Computed values

Q: What does r2SCAN+rVV10 give for rhombohedral In3ClF2 (R3, no. 146)?
A: The shear modulus is 5 GPa and the elastic modulus is 15 GPa.

Q: What does r2SCAN give for 4H-ZnS (P63mc)?
A: The shear modulus is 36 GPa and the elastic modulus is 93 GPa.
In experiments on ZnS (phase not stated), the shear modulus is 33 GPa (ceramic, 293 K, polycrystal average computed from measured single-crystal data). In experiments on ZnS (zinc blende, F-43m), the Young's modulus is 74.5 GPa.

Task: estimate the PBEsol result for L21 Ni2TiIn.
Answer: shear modulus 51 GPa and elastic modulus 138 GPa

Task: estimate the r2SCAN result for cubic Sc3MgO (Pm-3m, no. 221).
Answer: shear modulus 68 GPa and elastic modulus 162 GPa

Task: estimate the r2SCAN result for tetragonal Ir5BeZn2GaAl (P4mm, no. 99).
Answer: shear modulus 114 GPa and elastic modulus 297 GPa

Task: estimate the r2SCAN result for palmierite-type Ba3Nb2O8 (R-3m, no. 166).
Answer: shear modulus 27 GPa and elastic modulus 73 GPa

Task: estimate the r2SCAN result for tetragonal HfTa2B2 (P4/mbm, no. 127).
Answer: shear modulus 164 GPa and elastic modulus 397 GPa

Q: What does r2SCAN give for orthorhombic Ca2Pt5Be4 (Fmmm, no. 69)?
A: The shear modulus is 62 GPa and the elastic modulus is 159 GPa.

Q: What does r2SCAN give for ZrNb3Re4 (Im-3m)?
A: The shear modulus is 122 GPa and the elastic modulus is 315 GPa.

Task: estimate the r2SCAN result for tetragonal Ta4NiP (P4/mcc, no. 124).
Answer: shear modulus 123 GPa and elastic modulus 314 GPa

Task: estimate the r2SCAN result for fcc La (Fm-3m).
Answer: shear modulus 11 GPa and elastic modulus 28 GPa
As measured, La (P63/mmc) has a shear modulus of 15 GPa (298 K) and a Young's modulus of 39 GPa (298 K).

Task: estimate the r2SCAN result for cubic ZrTa3W4 (Im-3m, no. 229).
Answer: shear modulus 59 GPa and elastic modulus 163 GPa

Task: estimate the r2SCAN result for rhombohedral chromium diboride (R-3m, no. 166).
Answer: shear modulus 251 GPa and elastic modulus 580 GPa
In experiments on CrB2 (P6/mmm), the shear modulus is 175 GPa (single crystal, 300 K, rectangular parallelepiped resonance) and the Young's modulus is 540 GPa.

Task: estimate the r2SCAN+rVV10 result for tetragonal Mg4HgAl2Te4Se4 (I-4m2, no. 119).
Answer: shear modulus 15 GPa and elastic modulus 40 GPa

Q: What does r2SCAN give for tetragonal Ti2Ni8IrPtAl4 (P4/mmm, no. 123)?
A: The shear modulus is 94 GPa and the elastic modulus is 243 GPa.

Q: What does r2SCAN+rVV10 give for tetragonal Cd28O5S23 (P-4m2, no. 115)?
A: The shear modulus is 16 GPa and the elastic modulus is 45 GPa.

Task: estimate the r2SCAN result for Zr3Te (I-4).
Answer: shear modulus 43 GPa and elastic modulus 114 GPa

Q: What does r2SCAN give for monoclinic HfTi3Fe4Sb4 (Pm, no. 6)?
A: The shear modulus is 45 GPa and the elastic modulus is 119 GPa.

Task: estimate the r2SCAN result for hexagonal Zr8Te (P-6m2, no. 187).
Answer: shear modulus 39 GPa and elastic modulus 104 GPa

Q: What does r2SCAN+rVV10 give for tetragonal Hg5Al2Te8 (I-4m2, no. 119)?
A: The shear modulus is 15 GPa and the elastic modulus is 38 GPa.

Q: What does r2SCAN give for rhombohedral YZr4N2 (R-3m, no. 166)?
A: The shear modulus is 67 GPa and the elastic modulus is 172 GPa.

Q: What does r2SCAN give for tetragonal Hf6ZrSnO16 (P-42m, no. 111)?
A: The shear modulus is 48 GPa and the elastic modulus is 133 GPa.

Task: estimate the r2SCAN result for hexagonal Ti5Zn2GaN2 (P-6m2, no. 187).
Answer: shear modulus 89 GPa and elastic modulus 221 GPa

Task: estimate the r2SCAN result for RaLaFe2O5 (P4/mmm).
Answer: shear modulus 74 GPa and elastic modulus 189 GPa

Task: estimate the r2SCAN result for cubic Sc3MgN (Pm-3m, no. 221).
Answer: shear modulus 61 GPa and elastic modulus 152 GPa

Q: What does r2SCAN give for Mg2SnO4 (P4122)?
A: The shear modulus is 75 GPa and the elastic modulus is 192 GPa.

Q: What does PBEsol give for orthorhombic TaCrBe (Imma, no. 74)?
A: The shear modulus is 108 GPa and the elastic modulus is 278 GPa.

Task: estimate the r2SCAN result for hexagonal W7C3 (P6_3, no. 173).
Answer: shear modulus 179 GPa and elastic modulus 458 GPa

Q: What does r2SCAN give for cubic TaReOsAl (F-43m, no. 216)?
A: The shear modulus is 126 GPa and the elastic modulus is 328 GPa.

Q: What does r2SCAN give for orthorhombic V2NiBe2Si (Cmcm, no. 63)?
A: The shear modulus is 143 GPa and the elastic modulus is 335 GPa.

Q: What does PBEsol give for tetragonal Ca4Pb3Sn (P4/mmm, no. 123)?
A: The shear modulus is 24 GPa and the elastic modulus is 59 GPa.

Task: estimate the r2SCAN result for Ti6AuIn (Pm-3).
Answer: shear modulus 72 GPa and elastic modulus 181 GPa